Simulation summary

Crystal & Symmetry & Theory & Result & observed \\
\hline
ReB$_{4}$ (rhenium boride) & P6$_{3}$/mmc, hexagonal & revPBE & lattice constant a 2.947 Å; lattice constant c 10.857 Å & a = 2.93, c = 10.815 Å (hexagonal, puckered boron layers linked by B2 dumbbells, 300 K, synchrotron powder XRD) \\
CsCl-type ZrRu & - & PBEsol & lattice constant a 3.232 Å & a = 3.253 Å (diffraction) \\